First-principles data

When MoMgSrCdO6 [F-43m, cubic] is calculated with GGA-PBEsol, the calculated lowest direct bandgap is 0.310 eV. We ran B3LYP+SOC on LuTaS4 [C2/c] and found that its calculated lowest direct bandgap is 2.007 eV. We ran HSE06 hybrid DFT on ordered Si0.5Ge0.125Sn0.375 [Pmm2, orthorhombic] and found that its calculated lowest direct bandgap is 0.502 eV, its shear modulus (VRH average) is 45.73 GPa, its E_Hill is 112.3 GPa, its Poisson's ratio (Voigt–Reuss–Hill average) is 0.228, its Vickers hardness predicted by an empirical model is 6.905 GPa and its aggregate compressional wave velocity V_P is 5.419 km s⁻¹. We ran HISS on AlGaIn2Se4 [C2, monoclinic] (+1.5% biaxial strain in the (001) plane) and found that its calculated lowest direct bandgap is 2.472 eV. We ran HSE06 hybrid DFT on wurtzite BP [P63mc, hexagonal] (+0.5% biaxial strain in the (10-10) plane) and found that its calculated lowest direct bandgap is 3.621 eV. When BP (F-43m) is measured, the smallest direct gap is 4.25 eV (film, photo- and electroreflectance). When SnSSe [P21/m] is calculated with GW (G0W0 from HSE06), the calculated lowest direct bandgap is 2.032 eV. We ran MN15-L on GaAgCd2Te4 [I-42m, tetragonal] (on the lattice of Mg2AgGaTe4) and found that its calculated lowest direct bandgap is 1.086 eV. We ran HSE06 hybrid DFT on Ba2BiTaO6 [R-3] (+2% biaxial strain in the (10-10) plane, other dimensions held) (remark: doubtful: the cells may differ in a second way, such as a distortion that only some of them made, so their differences needn't come from the stated change) and found that its calculated lowest direct bandgap is 3.667 eV. Experimentally, Ba2BiTaO6 (R-3) has a band gap of 3.2 eV (film, 40 nm, optical absorption). We ran HSE06 hybrid DFT on ZnCdMg2Te4 [Cm, monoclinic] and found that its calculated lowest direct bandgap is 2.315 eV. We ran HSE06 hybrid DFT on Be4HgS5 [I-4m2, tetragonal] (-3% uniaxial strain along [110]) and found that its calculated lowest direct bandgap is 3.003 eV. We ran HSE06 hybrid DFT on Cs5AgCl4 [I4/mmm] and found that its calculated lowest direct bandgap is 1.833 eV. We ran MS2 on wurtzite GaP [P63mc] (-1.5% biaxial strain in the (11-20) plane) and found that its calculated lowest direct bandgap is 1.703 eV. Experimentally, GaP (P63mc) has a band gap of 2.19 eV (nanostructure, film, 10 K, photoluminescence excitation). We ran HSE06 hybrid DFT on NbInMg4O8 [F-43m, cubic] and found that its calculated lowest direct bandgap is 4.795 eV. When Ga3Tl3SeS2Te3 [P1, triclinic] is calculated with OFR2, the calculated lowest direct bandgap is 0.564 eV. We ran DFT-LDA on Au2S [Pn-3m] (-0.8% uniaxial strain along [111]) (remark: doubtful: the result may owe much to the strain of another method's geometry) and found that its calculated lowest direct bandgap is 1.928 eV. When In4AlN5 [R3m] is calculated with GW (G0W0 from r2SCAN), the calculated lowest direct bandgap is 0.669 eV. When KBiTe2 [R3m] (at 3 GPa) is calculated with GLLB-SC, the calculated lowest direct bandgap is 2.501 eV. When Pb3Ca2O8 [C2/m, monoclinic] (at 5 GPa) is calculated with GGA-PBEsol, the calculated lowest direct bandgap is 1.597 eV. We ran DD-RSH-CAM on K2H2S [C2/c, monoclinic] and found that its calculated lowest direct bandgap is 6.386 eV. We ran PBE0 on HfSiO4 [I41/amd, tetragonal] (at 5 GPa) and found that its calculated lowest direct bandgap is 8.687 eV. We ran HSE06 hybrid DFT on Ge2O3 [R-3, rhombohedral] and found that its calculated lowest direct bandgap is 4.615 eV. We ran DD-r2SCANH on F [C2/m, monoclinic] (at 3 GPa) and found that its calculated lowest direct bandgap is 10.53 eV. When ZrZnIn2N4 [Pm, monoclinic] is calculated with HISS, the calculated lowest direct bandgap is 2.433 eV and the m_h* (harmonic average over directions) is 0.557 m_0. When ordered Mg0.5Zn0.5O [P-4m2, tetragonal] (-3% biaxial strain in the (001) plane) is calculated with MS2, the calculated lowest direct bandgap is 1.732 eV. Experiment gives Mg0.5Zn0.5O (alloy, P63mc) a band gap of 4.5 eV (film). We ran HISS on GeS2 [I-42d, tetragonal] (+3% biaxial strain in the (001) plane, other dimensions held) and found that its calculated lowest direct bandgap is 4.546 eV, its energy relative to the unstrained structure is 5.746 meV per atom and its average in-plane stress (tensile positive) is 1.197 GPa. We ran GGA-PBEsol on CdCs2Cl3I [I4mm, tetragonal] (on the lattice of Cs2PbCl3I) and found that its calculated lowest direct bandgap is 2.887 eV. When Rb3BrI2 [P-3m1, trigonal] is calculated with HSE12, the calculated lowest direct bandgap is 5.077 eV. We ran HSE06 hybrid DFT on Ga2AlP2Sb [Cm, monoclinic] (+1% biaxial strain in the (100) plane) and found that its calculated lowest direct bandgap is 1.548 eV. When ZnGaScO4 [R3m, rhombohedral] (+0.75% biaxial strain in the (0001) plane) is calculated with HSE06 hybrid DFT, the calculated lowest direct bandgap is 4.230 eV. We ran DFT-LDA on MoLi3O3F3 [R3, rhombohedral] and found that its calculated lowest direct bandgap is 4.194 eV. When ordered Hg0.5Zn0.5Te [P-4m2, tetragonal] (+3% biaxial strain in the (001) plane, other dimensions held) is calculated with SOGGA11-X, the calculated lowest direct bandgap is 2.237 eV. We ran SCAN on ordered Sn0.125Si0.875 [Cm, monoclinic] (-1.6% biaxial strain in the (001) plane) and found that its calculated lowest direct bandgap is 0.763 eV.